{"formula": "cubic InAu3", "sg": "Pm-3m", "xc": "r²SCAN", "lattice constant a [Å]": 4.192, "density [g/cm^3]": 15.91, "average nearest-neighbor distance ⟨d_NN⟩ [Å]": 2.964, "average distance from Au to its 12 nearest neighbors [Å]": 2.964}
{"formula": "tetragonal GeSiO4", "sg": "I41md", "xc": "r²SCAN", "lattice constant a [Å]": 6.081, "lattice parameter c [Å]": 5.544, "density [g/cm^3]": 5.336, "average nearest-neighbor distance ⟨d_NN⟩ [Å]": 1.783, "minimum first-shell coordination distance d_min of O [Å]": 1.760, "longest O bond length in the first coordination shell [Å]": 1.875}
{"formula": "rhombohedral PbIn2CaBr6", "sg": "R3", "case": "+3% uniaxial deformation along [0001]", "xc": "r²SCAN", "lattice constant a [Å]": 7.956, "lattice parameter c [Å]": 20.45, "density [g/cm^3]": 4.250, "average nearest-neighbor distance ⟨d_NN⟩ [Å]": 2.989, "minimum first-shell coordination distance d_min of Pb [Å]": 3.008, "longest Pb bond length in the first coordination shell [Å]": 3.053}
{"formula": "KLiSe", "sg": "P4/nmm", "case": "at 3 GPa", "measured": "KLiSe (P4/nmm) at ambient pressure: a = 4.517, c = 7.241 Å (diffraction)", "xc": "GGA-PBEsol", "lattice constant a [Å]": 4.329, "lattice parameter c [Å]": 6.948, "density [g/cm^3]": 3.189, "average nearest-neighbor distance ⟨d_NN⟩ [Å]": 2.775, "minimum first-shell coordination distance d_min of Se [Å]": 2.555, "longest Se bond length in the first coordination shell [Å]": 2.555}